At the r²SCAN level, LuNbO3 in Pbcm shows a calculated electronic band gap of 1.66 eV.

According to r²SCANh, LiRhS$_{2}$ in R$\bar{3}$m has a calculated electronic band gap of 1.83 eV.

According to HSE06, Ag$_{2}$TcBr$_{6}$ in P$\bar{3}$1m has a calculated electronic band gap of 1.79 eV.

According to r²SCAN+rVV10, BiNbSe$_{4}$ in P2/c has a calculated electronic band gap of 0.71 eV.

According to HSE06, Ag$_{22}$Cd$_{14}$Zn$_{8}$S$_{9}$ in P$\bar{4}$m2 has a calculated electronic band gap of 0.00 eV.

At the HSE06 level, ilmenite AgSbO3 in R-3 shows a calculated electronic band gap of 1.80 eV. As measured, AgSbO3 (R-3) has a band gap of 2.5 eV (ilmenite, ceramic, 300 K, spectroscopic ellipsometry).

According to HSE06, ordered Hg$_{0.2}$Cd$_{0.8}$S in I$\bar{4}$ has a calculated electronic band gap of 1.77 eV.

At the r²SCAN+rVV10 level, CuInXeBr$_{4}$ in P3 shows a calculated electronic band gap of 1.22 eV.

At the r²SCAN level, Ba3Y2P4 in Pnnm shows a calculated electronic band gap of 1.33 eV.

According to r²SCAN, Pt2Ru3O7 in Cmc21 has a calculated electronic band gap of 0.00 eV.

According to r²SCAN, La3NiGe2 in Pnma has a calculated electronic band gap of 0.00 eV.

At the r²SCAN+U level, Ni$_{2}$InAlO$_{5}$ in C2/m shows a calculated electronic band gap of 1.72 eV.

According to HSE06, Sr$_{2}$MnGeO$_{6}$ in Fm$\bar{3}$m has a calculated electronic band gap of 1.54 eV.

According to HSE06, MgBe2S3 in Cc has a calculated electronic band gap of 4.11 eV.

At the r²SCAN level, Be$_{3}$P$_{2}$ in P4$_{2}$/nmc shows a calculated electronic band gap of 1.02 eV.

According to r²SCAN, YNiB in Cmce (no spin) has a calculated electronic band gap of 0.00 eV.